First-principles data

Task: estimate the DFT (r2SCAN) result for Tl<sub>2</sub>Ba<sub>2</sub>HfNb<sub>2</sub>O<sub>10</sub> in No. 63.
Answer: calculated band gap 2.61 eV

Q: What does HSEsol give for BaBiCl<sub>5</sub> in No. 15 (no spin)?
A: The calculated band gap is 3.34 eV.

Q: What does PBE0 give for CaMgW<sub>2</sub>O<sub>8</sub> in No. 14?
A: The calculated band gap is 7.22 eV.

Q: What does hybrid DFT (HSE06) give for LiAg23RuSb7O32 in C2?
A: The calculated band gap is 1.16 eV.

Task: estimate the hybrid DFT (HSE06) result for alacranite (As8S9) in P2/c.
Answer: calculated band gap 2.40 eV

Q: What does r2SCANh give for Ba<sub>32</sub>Ti<sub>7</sub>SiN<sub>32</sub> in No. 1?
A: The calculated band gap is 1.85 eV.

Task: estimate the DFT (r2SCAN) result for LiScTe<sub>2</sub> in No. 227.
Answer: calculated band gap 0.81 eV

Task: estimate the hybrid DFT (HSE06) result for MoO<sub>3</sub> in No. 197.
Answer: calculated band gap 2.68 eV
Experiment gives MoO3 (orthorhombic, Pnma) a band gap of 3.03 eV (powder, UV-vis diffuse reflectance).

Q: What does hybrid DFT (HSE06) give for Si<sub>2</sub>SeS<sub>3</sub> in No. 142?
A: The calculated band gap is 3.50 eV.

Q: What does hybrid DFT (HSE06) give for KAlAs<sub>2</sub>S<sub>5</sub> in No. 1?
A: The calculated band gap is 2.60 eV.

Q: What does DFT (PBEsol) give for Bi<sub>2</sub>Mg<sub>4</sub>O<sub>9</sub> in No. 165?
A: The calculated band gap is 1.30 eV.

Task: estimate the DFT (r2SCAN) result for Lu4NiAu3Pb4 in P-43m.
Answer: calculated band gap 0.00 eV

Task: estimate the DFT (r2SCAN) result for Mn<sub>5</sub>Ga<sub>3</sub> in No. 65.
Answer: calculated band gap 0.00 eV

Q: What does hybrid DFT (HSE06) give for NaOH in P21/c?
A: The calculated band gap is 5.68 eV.

Task: estimate the HSEsol result for Ca4TiN4 in P-1.
Answer: calculated band gap 2.51 eV

Q: What does r2SCAN+rVV10 give for Ba<sub>2</sub>MgH<sub>6</sub> in No. 166?
A: The calculated band gap is 3.43 eV.

Q: What does DFT (r2SCAN) give for AlCrO<sub>3</sub> in No. 155?
A: The calculated band gap is 3.04 eV.

Task: estimate the hybrid DFT (HSE06) result for Pb<sub>2</sub>ZrTcO<sub>6</sub> in No. 14.
Answer: calculated band gap 2.28 eV

Task: estimate the DFT (r2SCAN) result for Bi<sub>4</sub>UNb<sub>10</sub>TcO<sub>36</sub> in No. 2.
Answer: calculated band gap 1.17 eV

Task: estimate the an optimally tuned hybrid with spin-orbit coupling result for SbI<sub>3</sub>Br<sub>2</sub>Cl<sub>6</sub> in No. 2.
Answer: calculated band gap 2.79 eV

Q: What does DFT (r2SCAN) give for Pb<sub>15</sub>TcO<sub>16</sub> in No. 107?
A: The calculated band gap is 0.76 eV.

Q: What does DD-r2SCANH with spin-orbit coupling give for ZnTe in No. 216?
A: The calculated band gap is 2.20 eV.
In the lab, ZnTe (F-43m) shows a band gap of 2.28 eV (zincblende, 300 K).

Q: What does hybrid DFT (HSE06) give for BiB<sub>3</sub>S<sub>6</sub> in No. 176?
A: The calculated band gap is 2.63 eV.

Task: estimate the hybrid DFT (HSE06) result for BaCrP in No. 129.
Answer: calculated band gap 0.00 eV

Task: estimate the hybrid DFT (HSE06) result for KCu2NbSe4 in Ama2.
Answer: calculated band gap 2.22 eV

Task: estimate the hybrid DFT (HSE06) result for NaBa<sub>8</sub>Sr<sub>6</sub>Gd(O<sub>2</sub>)<sub>16</sub> in No. 1.
Answer: calculated band gap 4.85 eV

Q: What does r2SCAN+rVV10 give for LiBiS<sub>2</sub> in No. 141 (remark: without spin-orbit coupling)?
A: The calculated band gap is 0.92 eV.

Q: What does hybrid DFT (HSE06) give for Mg<sub>3</sub>Cr<sub>2</sub>O<sub>9</sub> in No. 63?
A: The calculated band gap is 3.99 eV.

Task: estimate the DFT (r2SCAN) result for KCa<sub>2</sub>Ta<sub>3</sub>O<sub>10</sub> in No. 4.
Answer: calculated band gap 3.27 eV

Q: What does DFT (r2SCAN) give for CuNbWO6 in P-42_1m, no. 113?
A: The calculated band gap is 0.79 eV.

Q: What does hybrid DFT (HSE06) give for CdZn3Se4 in I-42m?
A: The calculated band gap is 2.16 eV.
Experiment gives CdZn3Se4 (alloy, F-43m) a band gap of 2.46 eV (film, 15 K, photoluminescence).

Q: What does hybrid DFT (HSE06) give for Sn(SO<sub>4</sub>)F<sub>2</sub> in No. 85?
A: The calculated band gap is 6.54 eV.